First-principles data

TlBeF3 [Cmc2_1] was studied in HSE06, where its calculated electronic band gap equals 5.76 eV. Within HSE06, KPHF5 [P4/nmm] is found to have a calculated electronic band gap of 9.12 eV. Within DD-r2SCANH with spin-orbit coupling, K2Pb2O3 [I2_13] is found to have a calculated electronic band gap of 2.31 eV. Experiment gives BiSeI (Pnma) an optical gap of 1.3 eV (light polarised E parallel to c). BiSeI [Pnma] was studied in G0W0 with spin-orbit coupling, where its calculated electronic band gap equals 1.61 eV. Experiment gives WO3 (phase not stated) a band gap of 2.7 eV (indirect, approximate). Within HSE06, WO3 [P2_1/c] is found to have a calculated electronic band gap of 3.13 eV. Within HSE06, HgICl [Pmmn] is found to have a calculated electronic band gap of 1.95 eV. Within HSE06, HgKr3 [P6_3/mmc] is found to have a calculated electronic band gap of 5.43 eV. GeWO4 [Pmmn] was studied in r2SCAN+D4, where its calculated electronic band gap equals 3.21 eV. AlNbO3 [P-6m2] was studied in HSE06, where its calculated electronic band gap equals 2.17 eV. BiSbO3 [P21/c] was studied in G0W0 with spin-orbit coupling, where its calculated electronic band gap equals 3.38 eV. Experimentally, Ag2MoO4 (Fd-3m) has an optical gap of 3.38 eV (the highest of five samples, the lowest being 3.30 eV, at an unstated temperature, by diffuse reflectance, on a powder). spinel Ag2MoO4 was studied in HSE06, where its calculated electronic band gap equals 3.60 eV. Within HSE06, BaI2·2H2O [C2/c] is found to have a calculated electronic band gap of 4.82 eV.